{"formula": "tetragonal Pb2HfTiO6", "sg": "P4mm, #99", "case": "under biaxial strain of -1.5% in the (100) plane", "xc": "PBEsol+U", "computed lowest direct bandgap [eV]": 2.715}
{"formula": "tetragonal SrCaHf2O6", "sg": "P4/mmm, #123", "xc": "HSE06@PBE", "computed lowest direct bandgap [eV]": 5.691}
{"formula": "orthorhombic PbBr2", "sg": "Cmce, #64", "experiment": "PbBr2 (Pnma): optical gap = 3.93 eV (8 K, two-photon excitation spectroscopy)", "xc": "r2SCAN+rVV10", "remark": "doubtful: a label or description may not fit the structure that was computed", "computed lowest direct bandgap [eV]": 2.933}
{"formula": "orthorhombic Ta2O5", "sg": "Pbam, #55", "case": "under biaxial strain of +1.2% in the (010) plane", "experiment": "unstrained Ta2O5 (Amm2): band gap = 4.0 eV (powder, diffuse reflectance)", "xc": "HSE06@PBE", "computed lowest direct bandgap [eV]": 4.816}
{"formula": "orthorhombic La2O3", "sg": "Pbcn, #60", "experiment": "La2O3 (C-form, Ia-3): optical gap = 5.6 eV (film, onset of strong absorption, UV absorption edge)", "xc": "r2SCAN", "computed lowest direct bandgap [eV]": 4.443}
{"formula": "Sn3SiO8", "sg": "C2/m", "xc": "PBE0@PBE", "computed lowest direct bandgap [eV]": 3.493}
{"formula": "rutile NiF2", "experiment": "band gap = 9.0 eV", "xc": "PBEsol+U", "computed lowest direct bandgap [eV]": 4.050}
{"formula": "monoclinic InGaAl4N6", "sg": "Cm, #8", "case": "-2.25% [100] uniaxial strain", "xc": "HSE06@PBE", "computed lowest direct bandgap [eV]": 3.687}